Crystal  Space group  System  lab value  Functional  Remark  Result
InAsAl2P4  P3m1  -  -  GGA-PBEsol  -  average volume per atom 22.0 Å^3/atom
Co2SiO5  Cmc2_1  -  -  r²SCAN  -  largest atomic spin magnetic moment 2.770 Bohr magnetons
SbAlPAs  Pmm2  pressurized to 1 GPa  -  GGA-PBE  -  average volume per atom 26.3 Å^3/atom
B2 YRh  -  -  volume = 19.77 Å³/atom (diffraction)  SCAN  -  average volume per atom 19.8 Å^3/atom
3R-CuInO2  -  -  volume = 13.60 Å³/atom (diffraction)  GGA-PBEsol  -  average volume per atom 13.7 Å^3/atom
HfVO4  P2_12_12  -  -  GGA-PBEsol  -  magnetic moment 0.17 μB/atom
Ta3VC4  Pm-3m  fixed Hf3VC4 cell  -  WC  doubtful  largest atomic spin magnetic moment 0.000 Bohr magnetons
Zr3TiN4  Pmmm  ε_biax = -1.6% in the (010) plane  -  GGA-PBE  -  average volume per atom 11.3 Å^3/atom